Task: estimate the G₀W₀@r2SCAN result for Na$_3$Sn$_2$ClF$_6$ (R-3c) (structure from r2SCAN relaxation).
Answer: calculated VBM–CBM gap 5.78 eV
Experimentally, it has an optical gap of 3.88 eV (UV-vis-NIR diffuse reflectance edge).

Task: estimate the r2SCAN+D3 result for URu2Si2 (I4/mmm) (remark: without LO-TO splitting).
Answer: highest-frequency Γ mode without LO–TO splitting 432 cm⁻¹
Measurements on it find a highest zone-centre phonon of 429.1 cm⁻¹ (body-centred tetragonal, single crystal, inelastic neutron scattering).

Q: What does r2SCAN+D3 give for orthorhombic cesium sulfate (remark: without LO-TO splitting)?
A: The highest-frequency Γ mode without LO–TO splitting is 1136 cm⁻¹.

Task: estimate the RPBE result for NbSe3 (P21/m) (remark: it relaxed far from the starting structure; from a calculation that gave no moduli).
Answer: single-crystal elastic constant C11 2.0 GPa, single-crystal elastic constant C12 1.6 GPa, single-crystal elastic constant C13 5.1 GPa, single-crystal elastic constant C33 39.4 GPa, single-crystal elastic constant C44 21.2 GPa and single-crystal elastic constant C66 2.5 GPa

Task: estimate the QSGW with the vertex result for 1T-platinum disulfide (P-3m1) (r2SCAN+rVV10 optimized structure).
Answer: calculated minimum direct band gap 1.44 eV

Q: What does vdW-DF2 give for LiSAF (LiSAF)?
A: The compression modulus is 60 GPa.

Task: estimate the r2SCAN+D3 result for orthorhombic lanthanum gallate.
Answer: static dielectric constant 26.2
Measurements on LaGaO3 (Pnma) find a static permittivity of 26 (low-frequency dielectric measurement).

Task: estimate the HSE06+D3 result for B20 PdGa.
Answer: Debye temp. 356 K

Task: estimate the SCAN result for CdSiP2 (I-42d).
Answer: longitudinal acoustic velocity (v$_L$) 6.00 km/s, transverse sound velocity v$_t$ 3.32 km/s and Debye temp. 395 K
In the lab, CdSiP2 (I-42d) shows a Debye temperature of 282 K (chalcopyrite).

Task: estimate the RPA result for Heusler Ni2VSn (Fm-3m) (on the r2SCAN structure) (remark: from white Sn).
Answer: E$_{form}$ -0.18 eV per atom

Q: What does PBE+D3 give for rutile-type ruthenium dioxide?
A: The net spin moment is 0.00 Bohr magnetons per atom.

Q: What does HSEsol give for CsTa3O6(SeO3)2 (P-3m1)?
A: The calculated minimum direct band gap is 4.18 eV.

Task: estimate the vdW-DF3-opt2 result for monoclinic WO3 (P21/c).
Answer: volume 13.1 Å³/atom
As measured, it has a volume of 13.22 Å³/atom (diffraction).

Q: What does r2SCAN+D4 give for orthorhombic germanium selenide?
A: The static dielectric constant is 18.0.

Q: What does PBE0 give for ZrS3 (P21/m)?
A: The E$_{form}$ is -1.39 eV per atom.
Experiment gives ZrS3 (P21/m) a formation enthalpy of -619.8 kJ/mol (powder, assessed value from Chemical Thermodynamics of Zirconium).

Task: estimate the optB88-vdW result for indium vanadate (Cmcm).
Answer: compression modulus 80 GPa
In experiments on it, the bulk modulus is 69 GPa (CrVO4-type).